Simulation summary

Compound & Space group & System & Theory & V/N [A^3/atom] & lab value \\
\hline
Co2 Cr1 Fe2 Ni7 & P-4m2 & - & MEAM (force field) & 11.2 & - \\
Mo4 Nb1 Y1 & F-43m & - & PET-OMat-S (machine-learned potential) & 18.5 & - \\
Al7 As4 Sb3 & R3m & -0.5% biaxial strain in the (0001) plane & DFT (LDA) & 24.7 & - \\
CdCl2-type NiCl2 & R-3m & at 3 GPa & PET-OMat-S+D3(BJ) (machine-learned potential) & 17.7 & NiCl2 (R-3m) at ambient pressure: volume = 20.31 Å³/atom (diffraction) \\